Ni3Pd in Pmmm was studied in EAM (force field), where its volume equals 12.0 Å³ per atom.

Within PBE+U, BiO12V7 in Cm is found to have a volume of 11.2 Å³ per atom.

CaSeTeZn in R3m was studied in PBE, where its volume equals 25.5 Å³ per atom.

BiS3Tl in R3c (at 0.5 GPa) was studied in PET-OMAD-S (machine-learned potential), where its volume equals 25.4 Å³ per atom.

Within PBE, AlInN4ScY in Cm (-1.2% uniaxial strain along [001]) is found to have a volume of 12.2 Å³ per atom.

Within PET-OMAD-S (machine-learned potential), cubic Laves phase Be2Ta is found to have a volume of 11.3 Å³ per atom.

Within PET-MAD-S 1.6 (machine-learned potential), O3ScY in P63/mmc (+1.2% biaxial strain in the (10-10) plane) is found to have a volume of 13.7 Å³ per atom.

Hf2O6Ti in C222 was studied in r²SCAN, where its volume equals 22.8 Å³ per atom.

Within PBEsol, scheelite O4SrW (-3% biaxial strain in the (001) plane) is found to have a volume of 14.0 Å³ per atom.

Within PBE, Ru2PtNi in P2/m (at 3 GPa) is found to have a volume of 13.5 Å³ per atom.

N2TaV in Pmm2 was studied in RPBE, where its volume equals 10.0 Å³ per atom.

AuCuIn in Cmcm was studied in PBE, where its volume equals 17.6 Å³ per atom.

Ga5InN6 in P3m1 (-1% biaxial strain in the (0001) plane) was studied in PBE, where its volume equals 12.3 Å³ per atom.

CHf3N2 in P-3m1 (+1.6% biaxial strain in the (0001) plane) was studied in PET-MAD-S 1.6 (machine-learned potential), where its volume equals 12.2 Å³ per atom.

Within vdW-DF-C09, CdGeSeTe in P-6m2 is found to have a volume of 34.1 Å³ per atom.

Zn6SeTe5 in P3m1 (-2% uniaxial strain along [1-100]) was studied in PBEsol, where its volume equals 26.8 Å³ per atom.

H4MgSr in Cmc21 (at 2 GPa) was studied in PBE, where its volume equals 11.9 Å³ per atom.

Within PBE+D3(BJ), OZn in P4/nmm is found to have a volume of 13.5 Å³ per atom. Experiment gives OZn (P63mc) a volume of 11.80 Å³/atom (diffraction).

Within PBE+D3, LiOH in P4/nmm (-1.5% uniaxial strain along [100]) is found to have a volume of 8.4 Å³ per atom. Measurements on unstrained LiOH (P4/nmm) find a volume of 9.08 Å³/atom (diffraction).

Within MACE-MPA-0 (machine-learned potential), HfZrNb2O8 in Pm is found to have a volume of 11.4 Å³ per atom.

S2Se in C2 was studied in LDA, where its volume equals 21.2 Å³ per atom.

Within PET-MAD-S 1.6+D3(BJ) (machine-learned potential), FHgI in P-4m2 is found to have a volume of 26.7 Å³ per atom.

SnGe4 in R3m (+2.4% biaxial strain in the (010) plane) was studied in PBE, where its volume equals 27.2 Å³ per atom.

rocksalt CTi (-0.75% biaxial strain in the (001) plane) was studied in PBEsol, where its volume equals 9.8 Å³ per atom. In the lab, unstrained CTi (Fm-3m) shows a volume of 10.13 Å³/atom (diffraction).